Simulation summary

Calculations on orthorhombic intermetallic BaCaPd2Al4 (space group Amm2, #38) with BEEF-vdW yield a density of electronic states g(E) within roughly 0.2 eV on either side of the Fermi level of 0.403 states/eV per atom.

With DFT-PBEsol, we obtain for rhombohedral Na2RbRhCl6 (sodium rubidium rhodium chloride) (space group R3, #146) (remark: without LO-TO splitting) a highest-frequency Γ mode without LO–TO splitting of 319 cm-1.

With r2SCAN+D3(BJ), we obtain for pyrochlore Lu2Hf2O7 (space group Fd-3m) a theoretical energy band gap of 3.17 eV.

With GW (G₀W₀@PBE), we obtain for Na4Ca4AsP3 (space group P-43m) a theoretical energy band gap of 2.63 eV.

Calculations on hexagonal intermetallic MnIn (space group P6/mmm, #191) (uniaxially strained by -2% along [11-20]) with PBEsol+DMFT yield a highest long-lived on-site d-electron moment in the paramagnetic (PM) phase of 3.412 μ_B and a largest equal-time local magnetic moment of any d shell of 3.581 μ_B.

With RS-DDH, we obtain for rhombohedral AuIrS2 (gold iridium sulfide) (space group R-3m, #166) (uniaxially strained by +1% along [0001]) a theoretical energy band gap of 1.62 eV.

Calculations on tetragonal intermetallic MgCeSn (space group I4/mmm, #139) (+3% biaxial (100) strain at constant perpendicular cell length) with hybrid DFT (HSE06) yield a theoretical energy band gap of 0.00 eV.

With rMS-RPBEl, we obtain for Ca4Ir2InGaN2 (space group I4/mmm) (remark: doubtful: the cell and its end members may not have kept one structure) a Ca2IrInN–Ca2IrGaN mixing energy (P4/mmm endmembers as reference) of 2.536 meV per atom.

With hybrid DFT (HSE06), we obtain for tetragonal intermetallic Mg2LaZn2 (space group I4/mmm, #139) a lowest q = 0 optical phonon frequency ν_opt (minus sign if imaginary) of 92.72 cm-1.

With DFT (LDA), we obtain for VRhSb (space group F-43m) (at 2.5 GPa) a lowest q = 0 optical phonon frequency ν_opt (minus sign if imaginary) of 211.7 cm-1.

With DFT-PBEsol, we obtain for cubic intermetallic TiIrZnAl (space group F-43m, #216) (uniaxially strained by -1% along [111]) a mean atomic volume of 14.1 Å3/atom.

Calculations on LiLu2TaO6 (space group P21/c) with MACE-MPA-0 (machine-learned potential) yield a bulk modulus of 98 GPa.

Calculations on tetragonal Fr2WOCl5 (space group I4mm, #107) (+3% equibiaxial strain in (001)) with DFT-PBEsol (remark: without LO-TO splitting) yield a highest-frequency Γ mode without LO–TO splitting of 953 cm-1.

Calculations on rhombohedral CdIn2SiO6 (space group R3, #146) with MACE-MPA-0+D3(BJ) (machine-learned potential) yield a second-order elastic constant C44 of 54.94 GPa, a Poisson's ratio (Voigt–Reuss–Hill average) of 0.324, a polycrystalline longitudinal sound velocity of 6.108 km s⁻¹, a polycrystalline shear wave velocity of 3.119 km s⁻¹ and a ΘD (elastic) of 459.6 K.

Calculations on tetragonal intermetallic SrMgZn5 (space group I-4m2, #119) (at the lattice parameters of SrMgAu5) with r2SCAN+D4 yield a density of electronic states g(E) within roughly 0.2 eV on either side of the Fermi level of 0.312 states/eV per atom.

With DFT-PBEsol, we obtain for CaAgIn5 (space group P4/mmm) an intrinsic resistivity at 300 K of 17.4 μΩ·cm.

With MACE-MPA-0 (machine-learned potential), we obtain for monoclinic In2CuGa3O6 (indium copper gallium oxide) (space group C2/m, #12) a mean atomic volume of 12.7 Å3/atom.

With PBEsol+DMFT, we obtain for hexagonal YTi3B8 (yttrium titanium boride) (space group P6/mmm, #191) a highest long-lived on-site d-electron moment in the paramagnetic (PM) phase of 0.040 μ_B, a largest equal-time local magnetic moment of any d shell of 1.541 μ_B and a quasiparticle mass enhancement factor m*/mb of 1.084.

Calculations on PtIn2 (space group Fm-3m) with DFT (LDA) (remark: doubtful) yield a density of electronic states g(E) within roughly 0.4 eV on either side of the Fermi level of 0.338 states/eV per atom.

Calculations on trigonal BaSi2 (space group P-3m1) with HISS yield a mean atomic volume of 25.3 Å3/atom. Experiment gives it a volume of 25.20 Å³/atom (diffraction).

Calculations on TaAu5 (space group C2/m) (-1.5% biaxial strain in the (001) plane) with DFT (LDA) yield a mean atomic volume of 16.7 Å3/atom.

With rSCAN, we obtain for GaAlSe3 (space group R3c) (remark: doubtful: it includes the strain energy of another functional's geometry) an E_f of -0.72 eV/atom.

With DFT (r2SCAN), we obtain for Sc4SbGaN2 (space group P-6m2) an E_f of -1.39 eV/atom.

Calculations on orthorhombic HfPb2GeO8 (space group Cmm2, #35) (at the lattice parameters of HfSn2GeO8) with DFT-PBEsol (remark: doubtful) yield a mean electronic dielectric constant ε∞ of 5.606 and a n_avg (long-wavelength limit, mean over directions) of 2.368.